[PBEsol] Cd5STe4 [Cm, No. 8]: theoretical lowest direct band-gap energy E_dir = 0.523 eV
[PBEsol] NiRb2Sb2, slab cut parallel to the (100) plane, thickness ≈ 7 Å, indices referred to the ordered cell: theoretical lowest direct band-gap energy E_dir = 0.515 eV
[TASK] (010)-oriented IS2SbSr surface [P2_1/m, No. 11], film thickness 15.7 Å: theoretical lowest direct band-gap energy E_dir = 2.716 eV
[HISS] S2Se2SnZr [Pmn2_1, No. 31], atomically thin sheet, number of layers: 2: theoretical lowest direct band-gap energy E_dir = 1.686 eV
[HSE06] (001)-oriented GaH2K surface [Cmcm, No. 63], film thickness 9.0 Å: theoretical lowest direct band-gap energy E_dir = 1.045 eV
[N12-SX] AlNO2Zn2 [Cmc2_1, No. 36]: theoretical lowest direct band-gap energy E_dir = 3.530 eV
[GW (G₀W₀@PBEsol)] (001)-oriented Bi2O2Se surface [C2/c, No. 15], film thickness 8.6 Å: theoretical lowest direct band-gap energy E_dir = 3.281 eV
[HSE06+D3(BJ)] STeW [Imm2, No. 44], atomically thin sheet, number of layers: 2: theoretical lowest direct band-gap energy E_dir = 1.645 eV, hole eff. mass (directional harmonic avg.) = 2.626 m_e
[HSE06] (110)-oriented Ge2STe surface [P2_1/m, No. 11], film thickness 16.4 Å: theoretical lowest direct band-gap energy E_dir = 1.048 eV
[HSE12] Br2Sr2Te [P-3m1, No. 164]: theoretical lowest direct band-gap energy E_dir = 4.288 eV
[PBEsol] (001)-oriented AgCaS3Y surface [P2_1/m, No. 11], film thickness 8.8 Å: theoretical lowest direct band-gap energy E_dir = 1.229 eV
[TASK] RbSbTe2 [R3m], (11-20) surface, 8.9 Å film: theoretical lowest direct band-gap energy E_dir = 1.951 eV
[LDA] (010)-oriented NbO4Sc surface [C2/c, No. 15], film thickness 10.5 Å (remark: doubtful: the cells may differ in a second way, such as a distortion that only some of them made, so their differences needn't come from the stated change): theoretical lowest direct band-gap energy E_dir = 3.363 eV; vs experiment: bulk NbO4Sc (monoclinic wolframite-type, P2/c): band gap 4.8 eV (powder, UV-vis diffuse reflectance)
[HSE06] ClNaO3 [P2_13, No. 198]: theoretical lowest direct band-gap energy E_dir = 7.669 eV
[LDA] (11-20)-oriented Cd2S3SeZn2 surface [R3m, No. 160], film thickness 10.0 Å: theoretical lowest direct band-gap energy E_dir = 1.766 eV
[HSE06] Sr4PbSe5 [I4/m]: theoretical lowest direct band-gap energy E_dir = 2.768 eV